CaIn4Ni in Cmcm by r²SCAN+rVV10 → redness minus yellowness (a* − b*) -1.4
Hf7N8 in P-1, wavelength: 633, thickness: 10 by r²SCAN, from the optical spectrum → ω_p,intra 4.95 eV
TiP-type AsZr, (10-12) surface by r2SCAN → surface energy γ 1.42 J m-2
Sb2SeS2 in R-3m by strained cells' stresses (r²SCAN+rVV10) → longitudinal elastic modulus (AMSET input) 65 GPa
Hg2S3Zn in Cmc2_1, temperature: 300, bands: hse06, carriers: electrons, doping: 18 by strained cells' stresses (r²SCAN) → longitudinal elastic modulus (AMSET input) 92 GPa
Ca2InN in Cmcm by r2SCAN → superconducting gap variation over the Fermi surface (r2SCAN) 118 %, clean-limit coherence length (r2SCAN) 116 nm, r2SCAN London penetration depth λ_L in the clean limit 95 nm, λ⟨ω²⟩ (r2SCAN) 127 meV², Allen-Dynes logarithmic average frequency ω_ln calculated with the r2SCAN functional 6.0 meV
Al2Ca3O6 in R-3 by r²SCAN+rVV10 → density 3.00 g/cm³, E_compound − E_competing phases 91 meV per atom, cohesive energy 6.10 eV atom⁻¹; vs expt.: Al2Ca3O6 (Pa-3): density = 3.04 g/cm³ (293 K)
Li6MgSr2 in P-3m1 by r²SCAN, from the Fermi surface → mean plasma energy ħω_p 3.61 eV
Ga4GeSb2Te in I-42m, temperature: 300 by Boltzmann equation in PBEsol (remark: without scattering by electrons) → average lattice thermal conductivity at room temperature from the Boltzmann transport equation (PBEsol) 11.82 W m-1 K-1, phonon thermal conductivity κ_ph in the direction where it is lowest, from the Boltzmann equation with the PBEsol functional at room temperature 11.33 W m-1 K-1, max/min anisotropy ratio of κ_lat at room temperature from Boltzmann transport calculations using the PBEsol functional 1.07
Ca4O11Ti4 in P1 by r²SCAN+U with the gap of HSE06, with independent particles → film k at 365 nm 0.16, refractive index n of the film at 365 nm 2.32
As4NaRh6 in P-6m2 by r2SCAN → average interband ε_2 from 800 to 2500 nm 32.2, ⟨σ_abs⟩/V over the 700–1350 nm band for a small sphere in H₂O 4.7 μm² per μm³, ⟨σ_abs⟩/V over the 400–700 nm band for a small sphere in H₂O 13.4 μm² per μm³
MnO4SnZn in P4_122 by r²SCAN+U → magnetic moment per atom 0.00 μ_B/atom
Nd2O4 in C2/m by HSE06 (remark: 4f levels left out) → theoretical E_gap 5.31 eV
Lu2O3 in Ia-3 by MPB, on r²SCAN with the gap of HSE06 → lower wavelength bound of a waveguide's anomalous-dispersion regime 557 nm
Ag2GeS4Sr in I222 by HSE06 → theoretical E_gap 1.42 eV; vs expt.: Ag2GeS4Sr (tetragonal Ag2BaGeS4 type, I-42m): band gap = 1.73 eV (powder, diffuse reflectance)
In4K in I4/mmm, wavelength: 633, thickness: 10 by r²SCAN+rVV10, from the optical spectrum → ω_p,intra 4.72 eV
AgGa2NaO4 in P-3m1 by r²SCANh → theoretical E_gap 2.71 eV
Sb2O3 in Fd-3m by r²SCANh (remark: without LO-TO splitting) → highest Γ-point phonon frequency 748 cm-1; vs expt.: Sb2O3 (Pccn): highest zone-centre phonon = 683 cm⁻¹ (by Raman scattering)
Li2Te3Th in C2/m by r²SCANh → theoretical E_gap 2.16 eV
NbNi2ScSn2 in I-42d by r²SCAN+rVV10 → G-modulus 80 GPa, elastic modulus (E) 201 GPa
Hf2N3Zr2 in C2/m by r2SCAN → G-modulus 117 GPa, elastic modulus (E) 299 GPa
Cu11O26Ta6 in P-1, temperature: 300, mass of: Ta, mass: 50.9 by Boltzmann equation in r²SCAN+U, with Ta's mass set to 50.9 (remark: without scattering by spins) → average lattice thermal conductivity at room temperature (BTE, r2SCAN+U) with the atomic mass of one element changed 3.05 W m-1 K-1, maximum directional κ_lat at room temperature from the phonon BTE with r²SCAN+U force constants and an artificial mass for one element 3.60 W m-1 K-1, lattice thermal conductivity along the least conductive direction at room temperature (BTE, r2SCAN+U, atomic mass of one element modified) 2.40 W m-1 K-1, r²SCAN+U Boltzmann-transport phonon thermal conductivity anisotropy factor (maximum/minimum) at room temperature with one element's atomic mass altered 1.50, average isotopically pure lattice thermal conductivity at room temperature (BTE, r2SCAN+U, atomic mass of one element modified) 3.05 W m-1 K-1, κ_L along a at room temperature (r2SCAN+U BTE, one element's mass changed) 3.14 W m-1 K-1
CsInS2 in C2/c by HSE06 → theoretical E_gap 3.28 eV
Ga2GeSe in I-42d by r²SCAN+rVV10 → max. AOFM for longitudinal acoustic waves 65.20 10⁻¹⁵ s³/kg, max. Brillouin FOM (n⁷p²/ρv) 1511.6 10⁻⁹ m² s/kg, dn_avg/dP -27.63 10⁻³ per GPa, largest stress-optical coefficient 28.49 per TPa